According to PET-OMat-S (machine-learned potential), VCoNiSi3 in R3m has a mean atomic volume of 13.2 Å³/atom.

According to GGA-PBE, Al4As3Sb in R3m has a mean atomic volume of 25.1 Å³/atom.

According to r²SCAN, RuO2 in P42/mnm (-1.2% biaxial strain in the (001) plane) has a mean atomic volume of 10.3 Å³/atom. Experiment gives unstrained RuO2 (P42/mnm) a volume of 10.46 Å³/atom (diffraction).

According to PET-OMat-S (machine-learned potential), NaSn5 in P-421m, #113 has a mean atomic volume of 30.9 Å³/atom.

At the AM05 level, BaO2 in Pnma shows a mean atomic volume of 16.4 Å³/atom. As measured, BaO2 (I4/mmm) has a volume of 16.52 Å³/atom (diffraction).

At the GGA-PBEsol level, sodium bismuthate in C2/m, #12 shows a mean atomic volume of 15.2 Å³/atom. As measured, NaBiO3 (R-3) has a volume of 14.31 Å³/atom (diffraction).

According to rev-vdW-DF2, SnBiSbSe4 in R3m, #160 has a mean atomic volume of 26.9 Å³/atom.

According to PET-OMAD-S (machine-learned potential), W2MoO9 in Cmmm, #65 (ε_biax = +2% in the (001) plane) has a mean atomic volume of 15.6 Å³/atom.

At the SevenNet-0 (machine-learned potential) level, tin dioxide in P6222, #180 shows a mean atomic volume of 23.4 Å³/atom. In the lab, SnO2 (P42/mnm) shows a volume of 11.92 Å³/atom (diffraction).

According to GGA-PBE, Co2ScSi2 in I4/mmm has a mean atomic volume of 13.7 Å³/atom.

According to MACE-MPA-0 (machine-learned potential), ZnHgSSe in P3m1 has a mean atomic volume of 25.3 Å³/atom.

According to r²SCAN, potassium calcium iodide in Pm-3m, #221 has a mean atomic volume of 46.5 Å³/atom.